{"compound": "LiRb5O6", "space_group": "Imm2", "method": "hybrid DFT (HSE06)", "volume [Å3/atom]": 21.5}
{"compound": "In5AlP4As2", "space_group": "P3m1", "method": "PET-MAD-S 1.6 (machine-learned potential)", "volume [Å3/atom]": 25.9}
{"compound": "Pt2Ga3", "space_group": "P-3m1", "method": "hybrid DFT (HSE06)", "volume [Å3/atom]": 16.4, "expt.": "volume = 15.95 Å³/atom (diffraction)"}
{"compound": "Ba2SeH2", "space_group": "I4/mmm", "method": "DFT (r2SCAN)", "volume [Å3/atom]": 24.3}